Simulation summary

Formula & Space group & experimental value & Theory & Theoretical largest spacing between adjacent energy levels near the Fermi level [eV] & Theoretical HOMO-LUMO gap [eV] \\
\hline
Mo2S3Se & P-6m2 & Mo2S3Se (alloy, P63/mmc): optical gap 1.79 eV (1 layer, photoluminescence) & HSE06+D3(BJ) & 1.237 & 1.237 \\